Simulation summary

Calculations on C4H12Br6O4Ta2 (P-1) (-4.5% biaxial strain in the (001) plane) with HSE06+D3 yield an a of 6.334 Å, a cell length b of 6.932 Å, a c-axis lattice parameter of 9.697 Å, a ρ of 3.996 g/cm3, a mean nearest-neighbour distance of 1.489 Å and a min. Ta–1NN distance of 1.813 Å. In experiments on C4H12Br6O4Ta2 (P-1), a = 6.51, b = 7.174, c = 9.206 Å (100 K, X-ray diffraction, on the paper's own axes).
With HSE06, we obtain for MgCd6S7 (#160) (-0.75% (0001) biaxial strain) an a of 4.115 Å, a c-axis lattice parameter of 71.31 Å, a ρ of 4.397 g/cm3, a mean nearest-neighbour distance of 2.519 Å, a min. Cd–1NN distance of 2.535 Å and a first-shell Cd bond distance (max.) of 2.549 Å.
With r2SCAN, we obtain for Ag2CuAl5 (Cmmm) (-1.5% biaxial strain in the (010) plane) an a of 5.479 Å, a cell length b of 16.01 Å, a c-axis lattice parameter of 2.793 Å, a ρ of 5.616 g/cm3, a mean nearest-neighbour distance of 2.715 Å and a min. Al–1NN distance of 2.698 Å.
With r2SCAN, we obtain for V3Co7 (#12) (-1% (100) biaxial strain) an a of 12.83 Å, a cell length b of 3.462 Å, a c-axis lattice parameter of 4.892 Å, a ρ of 8.856 g/cm3, a mean nearest-neighbour distance of 2.410 Å and a min. V–1NN distance of 2.395 Å.
With r2SCAN, we obtain for Ag2HgGeSe4 (#31) an a of 8.243 Å, a cell length b of 7.372 Å, a c-axis lattice parameter of 6.993 Å, a ρ of 6.290 g/cm3, a mean nearest-neighbour distance of 2.472 Å and a min. Hg–1NN distance of 2.649 Å.
With r2SCAN, we obtain for Nb3MoAs6 (#8) (P = 9 GPa) an a of 13.28 Å, a cell length b of 3.250 Å, a c-axis lattice parameter of 9.713 Å, a ρ of 7.866 g/cm3, a mean nearest-neighbour distance of 2.521 Å and a min. Nb–1NN distance of 2.523 Å.
Calculations on CaSc2O4 (Pnma) with r2SCAN yield an a of 9.465 Å, a cell length b of 3.147 Å, a c-axis lattice parameter of 11.13 Å, a ρ of 3.887 g/cm3, a mean nearest-neighbour distance of 2.144 Å and a min. Ca–1NN distance of 2.417 Å. Experiment gives CaSc2O4 (Pnma) a = 9.453, b = 3.141, c = 11.123 Å (diffraction, on the paper's own axes) and a density of 3.89 g/cm³.
Calculations on Xe (#194) (-2.4% (0001) biaxial strain) with HSE06+D3 yield an a of 4.565 Å, a c-axis lattice parameter of 7.710 Å, a ρ of 3.134 g/cm3, a mean nearest-neighbour distance of 4.565 Å, a min. Xe–1NN distance of 4.565 Å and a first-shell Xe bond distance (max.) of 4.670 Å. In the lab, Xe (P63/mmc) shows a = 4.34 Å (film, 26 K). In the lab, unstrained Xe (fcc, Fm-3m) shows a density of 3.77 g/cm³.
With r2SCAN, we obtain for KLaNb2O6 (I-42m) an a of 5.675 Å, a c-axis lattice parameter of 8.076 Å, a ρ of 5.872 g/cm3 and a mean nearest-neighbour distance of 2.154 Å.
Calculations on Nb6C5N (P-31m) with r2SCAN yield an a of 5.357 Å, a c-axis lattice parameter of 5.366 Å, a ρ of 7.865 g/cm3 and a mean nearest-neighbour distance of 2.227 Å.
Calculations on CuAuSn8 (#21) with r2SCAN yield an a of 6.409 Å, a cell length b of 12.00 Å, a c-axis lattice parameter of 6.435 Å, a ρ of 8.123 g/cm3, a mean nearest-neighbour distance of 2.796 Å and a min. Au–1NN distance of 2.891 Å.
Calculations on UPt2Ge2 (#129) with PBEsol yield an a of 4.255 Å, a c-axis lattice parameter of 9.971 Å, a ρ of 14.23 g/cm3 and a mean nearest-neighbour distance of 2.599 Å. Experiment gives UPt2Ge2 (P4/nmm) a = 4.33, c = 9.752 Å (CaBe2Ge2 type).
Calculations on VSn2Pt2S10 (#164) with r2SCAN+D3(BJ) yield an a of 3.552 Å, a c-axis lattice parameter of 27.67 Å, a ρ of 5.489 g/cm3 and a mean nearest-neighbour distance of 2.455 Å.
Calculations on Ti3GaC (Pm-3m) with r2SCAN yield an a of 4.146 Å, a ρ of 5.250 g/cm3, a mean nearest-neighbour distance of 2.245 Å, a min. Ti–1NN distance of 2.073 Å and a first-shell Ti bond distance (max.) of 2.073 Å.
With r2SCAN, we obtain for CaIrO3-type MgGeO3 (-0.5% (001) biaxial strain) an a of 2.796 Å, a cell length b of 9.288 Å, a c-axis lattice parameter of 6.946 Å, a ρ of 5.336 g/cm3, a mean nearest-neighbour distance of 1.928 Å and a min. Ge–1NN distance of 1.903 Å. Experimentally, unstrained MgGeO3 (ilmenite, R-3) has a density of 4.97 g/cm³.
With HSE06, we obtain for Ga2Al5P7 (#160) (uniaxial strain ∥ [11-20]: -1%) an a of 3.864 Å, a c-axis lattice parameter of 66.37 Å, a ρ of 2.870 g/cm3, a mean nearest-neighbour distance of 2.359 Å, a min. P–1NN distance of 2.357 Å and a first-shell P bond distance (max.) of 2.368 Å.
With r2SCAN, we obtain for Na5NpO6 (C2/m) (+0.75% biaxial strain in the (100) plane) an a of 5.769 Å, a cell length b of 10.01 Å, a c-axis lattice parameter of 5.755 Å, a ρ of 4.778 g/cm3, a mean nearest-neighbour distance of 2.167 Å and a min. O–1NN distance of 1.997 Å. In experiments on Na5NpO6 (C2/m), a = 5.829, b = 9.996, c = 5.758 Å (298 K, powder X-ray diffraction, on the paper's own axes).
With HSE06+D3, we obtain for C3H9ClSi (#11) (+2% (100) biaxial strain) an a of 6.208 Å, a cell length b of 7.773 Å, a c-axis lattice parameter of 6.691 Å, a ρ of 1.118 g/cm3, a mean nearest-neighbour distance of 1.218 Å and a min. Cl–1NN distance of 2.100 Å. Experiment gives C3H9ClSi (P21/m) a = 6.292, b = 7.735, c = 6.745 Å (single crystal, 157 K, single-crystal X-ray diffraction, on the paper's own axes).
With r2SCAN, we obtain for ZnInGaSnN4 (#6) an a of 4.736 Å, a cell length b of 3.371 Å, a c-axis lattice parameter of 6.779 Å, a ρ of 6.516 g/cm3 and a mean nearest-neighbour distance of 2.003 Å.
Calculations on zincblende GaN with HSE06 yield an a of 4.497 Å, a ρ of 6.115 g/cm3, a mean nearest-neighbour distance of 1.947 Å, a min. N–1NN distance of 1.947 Å and a first-shell N bond distance (max.) of 1.947 Å. Measurements on it find a = 4.52 Å (3C, 298 K) and a density of 6.095 g/cm³ (zincblende).
Calculations on TiIrSi (Pnma) (-0.5% uniaxial strain along [001]) with r2SCAN yield an a of 6.271 Å, a cell length b of 3.863 Å, a c-axis lattice parameter of 7.172 Å, a ρ of 10.25 g/cm3, a mean nearest-neighbour distance of 2.477 Å and a min. Ti–1NN distance of 2.683 Å.
With r2SCAN, we obtain for InGaMgO4 (R3m) (-0.8% biaxial strain in the (0001) plane) an a of 3.316 Å, a c-axis lattice parameter of 25.46 Å, a ρ of 5.605 g/cm3, a mean nearest-neighbour distance of 1.981 Å, a min. O–1NN distance of 1.916 Å and a first-shell O bond distance (max.) of 2.184 Å.
With r2SCAN, we obtain for TiNiCu2 (#11) (+0.5% (001) biaxial strain) an a of 5.126 Å, a cell length b of 3.788 Å, a c-axis lattice parameter of 5.518 Å, a ρ of 7.796 g/cm3, a mean nearest-neighbour distance of 2.465 Å and a min. Ni–1NN distance of 2.411 Å.
With HSE06+D3, we obtain for ZrTiS4 (#10) (+3% (100) biaxial strain) an a of 5.838 Å, a cell length b of 3.636 Å, a c-axis lattice parameter of 6.299 Å, a ρ of 3.321 g/cm3, a mean nearest-neighbour distance of 2.469 Å and a min. Ti–1NN distance of 2.445 Å.